First-principles data

When tetragonal Ba2H2ICl in P4mm, No. 99 is calculated with hybrid DFT (HSE06), the calculated least direct gap is 4.24 eV. When trigonal UCo2O6 in P-31m, No. 162 is calculated with hybrid DFT (HSE06), the calculated least direct gap is 2.50 eV. We ran DFT (r2SCAN) on SnS in P213 and found that its calculated least direct gap is 2.01 eV. Experiment gives SnS (alpha-SnS, orthorhombic Pnma) a smallest direct gap of 1.39 eV (single crystal, 27 K, spectroscopic ellipsometry). We ran hybrid DFT (HSE06) on rhombohedral Bi2ZnSrK2 in R-3m, No. 166 and found that its calculated least direct gap is 1.31 eV, its density is 4.54 g/cm³ and its energy above competing phases is 82 meV/atom.